Simulation summary

revTPSS run on CsRbSnI₆ [F4̄3m, No. 216] finished: volume = 45.7 Å³ per atom
vdW-DF-cx run on WMoSTe₃ [P3m1, No. 156], Sc_Mo, 1/4 substitution (remark: doubtful: it includes the strain energy of another functional's geometry) finished: ΔE_sub = -0.60 eV
DFT (LDA) run on Sn₂PtS₂Se₄ [Cm, No. 8], sheet, N = 2 layers (remark: doubtful) finished: EA = 5.24 eV
MEAM (force field) run on Fe₃Co₂Ni [Cmmm, No. 65] (remark: doubtful: it relaxed to a cell whose proportions differ from the given one's by over 8%; without LO-TO splitting) finished: ω_max(Γ) = 305 cm^-1
DFT-PBEsol run on PdNi5 [P2/m] finished: volume = 11.2 Å³ per atom
WC run on rocksalt SnAs, (001) surface, 17.1 Å slab finished: work function φ = 4.40 eV
LDA (VWN) run on FeB-type HfSi [Pnma], (100) surface, 10.3 Å film finished: average DOS within approximately ±0.2 eV of the Fermi level = 0.551 states/eV per atom
MACE-MPA-0 (machine-learned potential) run on La₅YO₉ [R3, No. 146], V_O× (site 5 of 5), vs. pure elements, 30 atoms/cell finished: defect formation energy = 5.85 eV
r2SCANh run on cubic CeO₂ finished: calculated largest gap near EF = 2.982 eV, calculated energy gap between occupied and unoccupied states = 2.982 eV; vs expt.: band gap = 3.23 eV (fluorite, diffuse reflectance)
PW91 run on TaSiC2 [P3m1] finished: average DOS within approximately ±0.4 eV of the Fermi level = 0.334 states/eV per atom
DFT (LDA) run on YAlO₃, (11-20) film, about 11 Å thick, orientation given in the ordered crystal's axes, with selenium in place of the outermost oxygen finished: calculated band gap Eg = 2.56 eV
DFT-PBEsol run on In₂BiTe₃ [P3̄m1, No. 164] finished: calculated band gap Eg = 0.00 eV
DFT-PBE run on GeSb₂Te₄ [R3̄m, No. 166] finished: volume = 30.8 Å³ per atom
DFT-PBE run on NiFe [R-3m], neutral Fe-on-Ni antisite, 32-atom cell finished: average DOS within approximately ±0.4 eV of the Fermi level = 1.021 states/eV per atom, spin polarization near the Fermi level = -55.51 %, total spin magnetic moment of the cell = 54.13 Bohr magnetons, max. atomic spin moment ms = 2.672 Bohr magnetons
hybrid DFT (HSE06) run on CdHgTe₂, (11-20) film, ~9 Å slab cut parallel to {110} of the cubic parent structure, with Se occupying the outermost Te sites finished: calculated Eg^dir = 1.421 eV
DFT (LDA) run on ferroelectric orthorhombic ZrO₂, (010) surface, 10.2 Å slab finished: calculated band gap Eg = 3.10 eV; vs expt.: bulk ZrO2 (P21/c): band gap = 5.5 eV
DFT-PBEsol run on MgMn₄O₈ [R3̄m, No. 166] finished: lattice constant a = 5.591 Å, lattice parameter c = 14.91 Å
PBE0@PBE run on K₂S₃ [Cmc2₁, No. 36], (100) surface, 10.7 Å slab finished: calculated Eg^dir = 3.247 eV
revPBE run on TiSi [Cmmm, No. 65] finished: formation enthalpy = -0.51 eV per atom; vs expt.: TiSi (Pnma): formation enthalpy = -39.2 kcal/mol (298 K)
rVV10 run on Mo₂SeTe₃ [Pmm2, No. 25] (remark: doubtful: it includes the strain energy of another functional's geometry) finished: formation enthalpy = -0.22 eV per atom
MACE-MPA-0 (machine-learned potential) run on TaWMo₃P₅ [P3m1, No. 156], V_Mo× (site 1 of 3), vs. pure elements, 30 atoms/cell finished: defect formation energy = 1.81 eV
HSE06@PBE run on wurtzite ZnTe [P63mc], (11-20) surface, 8.7 Å film finished: calculated Eg^dir = 2.793 eV; vs expt.: ZnTe (P63mc): optical gap = 3.13 eV (nanostructure, 1.5 nm, (11-20) face, UV-Vis absorption)
PET-OMat-S (machine-learned potential) run on ZnSiAs2 [I212121], neutral Zn-on-Si antisite, under -1% of biaxial strain in the (100) plane (on the ordered crystal's own axes), 32-atom cell, from the pure elements finished: defect formation energy = 0.76 eV
PBE+D3(BJ) run on tetradymite-type Sb2SeTe2 [R-3m], sheet, 2 layers finished: ionisation energy = 4.69 eV
DFT-PBE run on TiB [Pnma, No. 62], (001) surface, 9.1 Å slab finished: average DOS within approximately ±0.2 eV of the Fermi level = 0.716 states/eV per atom
rev-vdW-DF2 run on CdSnCl₄ [C2/m, No. 12], sheet, N = 2 layers finished: cleaving energy = 0.20 J/m²
PBE+D4 run on Tl₆Al₅GaS₃Se₉ [P31m, No. 157] (remark: doubtful: it includes the strain energy of another functional's geometry) finished: formation enthalpy = -0.37 eV per atom
r2SCAN+D3(BJ) run on BaAgBi [P63/mmc], neutral H interstitial, 24-atom cell (remark: doubtful: the moment doesn't fit the electron count, so bands are partly filled on this k-mesh) finished: total spin magnetic moment of the cell = 0.503 Bohr magnetons, max. atomic spin moment ms = 0.069 Bohr magnetons
DFT-PBE run on IrNi₂Au [Pmmm, No. 47] finished: volume = 13.6 Å³ per atom
PET-OMAD-S+D3(BJ) (machine-learned potential) run on YSc₂GaN₄ [R3m, No. 160] finished: volume = 11.2 Å³ per atom
rVV10 run on B2 YCu finished: average DOS within approximately ±0.4 eV of the Fermi level = 0.758 states/eV per atom, G_VRH = 34.52 GPa, Hill-averaged Young's modulus = 89.48 GPa, elastic stiffness c11 = 116.7 GPa, elastic stiffness c12 = 51.26 GPa, elastic stiffness c44 = 35.80 GPa; vs expt.: C11 = 113.4 GPa (300 K, experiment quoted from Morris et al. 2004), C12 = 48.4 GPa (300 K, experiment quoted from Morris et al. 2004), C44 = 32.3 GPa (300 K, experiment quoted from Morris et al. 2004)
r2SCAN+D3(BJ) run on tetragonal BiOI [P4/nmm, No. 129], sheet, N = 2 layers finished: ionisation energy = 6.58 eV